With GGA-PBEsol, we obtain for TiTaMo2 (F-43m) (remark: without LO-TO splitting) a highest optical phonon frequency at Γ of 269 cm^-1.
Calculations on titanium(IV) nitride (R-3m) (at the lattice parameters of Hf3N4) with r²SCAN (remark: without LO-TO splitting) yield a highest optical phonon frequency at Γ of 565 cm^-1.
With GGA-PBEsol, we obtain for RuIrNi2Al4 (Pmm2) (remark: without LO-TO splitting) a highest optical phonon frequency at Γ of 384 cm^-1.
Calculations on magnesium sulfate (Cmcm) with GGA-PBEsol (remark: without LO-TO splitting) yield a highest optical phonon frequency at Γ of 1206 cm^-1. As measured, MgSO4 (Pnma) has a highest zone-centre phonon of 1256 cm⁻¹ (powder, Raman spectroscopy).
Calculations on Hg4ZnS2Te3 (R3m) (at the lattice parameters of Cd4ZnS2Te3) with PET-MAD-S 1.6 (machine-learned potential) (remark: without LO-TO splitting) yield a highest optical phonon frequency at Γ of 272 cm^-1.
With GGA-PBEsol, we obtain for In2Al3N5 (I-4m2) (remark: without LO-TO splitting) a highest optical phonon frequency at Γ of 741 cm^-1.
With HSE, we obtain for MgZrIrCo (F-43m) (+3% biaxial strain in the (110) plane, other dimensions held) (remark: without LO-TO splitting) a highest optical phonon frequency at Γ of 302 cm^-1.
Calculations on zirconium molybdate (C2/m) (+1.12% [100]/[010] shear strain) with r²SCAN+D3(BJ) (remark: without LO-TO splitting) yield a highest optical phonon frequency at Γ of 998 cm^-1.
With HSE06+D3, we obtain for hafnium tungstate (P-3m1) (remark: without LO-TO splitting) a highest optical phonon frequency at Γ of 1082 cm^-1.
Calculations on BaIrSnO6 (P312) (at the lattice parameters of BaIrGeO6) with GGA-PBEsol (remark: without LO-TO splitting) yield a highest optical phonon frequency at Γ of 721 cm^-1.
Calculations on Hf2RhCu3 (P4mm) with HSE (remark: without LO-TO splitting) yield a highest optical phonon frequency at Γ of 201 cm^-1.
Calculations on cesium hydrosulfide (P21/m) ((010)-plane biaxial strain: -0.5%) with GGA-PBEsol (remark: without LO-TO splitting) yield a highest optical phonon frequency at Γ of 2571 cm^-1.
Calculations on Ag3TiAl4 (P4/mmm) (at the lattice parameters of Ag3CoAl4) with HSE (remark: without LO-TO splitting) yield a highest optical phonon frequency at Γ of 347 cm^-1.
With PET-OMAD-S+D3(BJ) (machine-learned potential), we obtain for α-mercury sulfide ((0001)-plane biaxial strain: +3%) (remark: without LO-TO splitting) a highest optical phonon frequency at Γ of 328 cm^-1. When unstrained HgS (P3121) is measured, the highest zone-centre phonon is 342 cm⁻¹ (Raman and infrared spectroscopy).
With HSE, we obtain for Mg2ScSn (P4/mmm) (2 GPa) (remark: without LO-TO splitting) a highest optical phonon frequency at Γ of 286 cm^-1.
With PET-OMat-S (machine-learned potential), we obtain for monoclinic gallium(III) sulfide (-0.5% axial strain in the [010] direction) (remark: without LO-TO splitting) a highest optical phonon frequency at Γ of 388 cm^-1. Measurements on unstrained Ga2S3 (Cc) find a highest zone-centre phonon of 411 cm⁻¹ (powder, infrared spectroscopy).
Calculations on WAlO4 (Cmmm) (+1% biaxial strain in the (001) plane) with r²SCAN (remark: without LO-TO splitting) yield a highest optical phonon frequency at Γ of 867 cm^-1.
With r²SCAN, we obtain for Zr2Fe2Al (Immm) (+1.5% axial strain in the [100] direction) (remark: without LO-TO splitting) a highest optical phonon frequency at Γ of 329 cm^-1.
With r²SCAN+D3(BJ), we obtain for Mg2SCl2 (P-3m1) (remark: without LO-TO splitting) a highest optical phonon frequency at Γ of 393 cm^-1.
Calculations on AuSnSb (F-43m) with HSE (remark: without LO-TO splitting) yield a highest optical phonon frequency at Γ of 92 cm^-1.
With PET-MAD-S 1.6+D3(BJ) (machine-learned potential), we obtain for Sr4S3Se (Pm-3m) (remark: without LO-TO splitting) a highest optical phonon frequency at Γ of 206 cm^-1.
With GGA-PBEsol, we obtain for BeCdSeTe (Pmm2) (+0.5% axial strain in the [001] direction) (remark: without LO-TO splitting) a highest optical phonon frequency at Γ of 466 cm^-1.
Calculations on iodine monofluoride (Cmcm) with PET-OMat-S+D3(BJ) (machine-learned potential) (remark: doubtful: it relaxed to a cell whose proportions differ from the given one's by over 8%; without LO-TO splitting) yield a highest optical phonon frequency at Γ of 415 cm^-1.
Calculations on MgAg2Sn (P4/mmm) with r²SCAN (remark: without LO-TO splitting) yield a highest optical phonon frequency at Γ of 223 cm^-1.
With HISS, we obtain for Fr4Na4Te3Se (I4mm) (+3% uniaxial strain along [110], other dimensions held) (remark: without LO-TO splitting) a highest optical phonon frequency at Γ of 180 cm^-1.
With PET-OMat-S (machine-learned potential), we obtain for ZrIn2Si (I4/mmm) (remark: without LO-TO splitting) a highest optical phonon frequency at Γ of 188 cm^-1.
With GGA-PBEsol, we obtain for V2Mn3Al (Cmmm) (+0.8% axial strain in the [100] direction) (remark: doubtful; without LO-TO splitting) a highest optical phonon frequency at Γ of 423 cm^-1.
With PET-OMAD-S (machine-learned potential), we obtain for GaAlP2 (R3m) (remark: without LO-TO splitting) a highest optical phonon frequency at Γ of 444 cm^-1.
With PET-OMat-S (machine-learned potential), we obtain for Hf2GaBi3 (P-4m2) (remark: without LO-TO splitting) a highest optical phonon frequency at Γ of 158 cm^-1.
Calculations on zinc telluride (P42/mnm) with r²SCAN (remark: without LO-TO splitting) yield a highest optical phonon frequency at Γ of 192 cm^-1. When ZnTe (zinc blende, F-43m) is measured, the highest zone-centre phonon is 177 cm⁻¹ (single crystal, 300 K, off-resonance Raman).
Calculations on CoPt3 (C2/m) ((001)-plane biaxial strain: +1.2%) with PET-OMat-S (machine-learned potential) (remark: without LO-TO splitting) yield a highest optical phonon frequency at Γ of 194 cm^-1.
Calculations on Zn3Sc2O6 (R3m) with r²SCAN (remark: without LO-TO splitting) yield a highest optical phonon frequency at Γ of 701 cm^-1.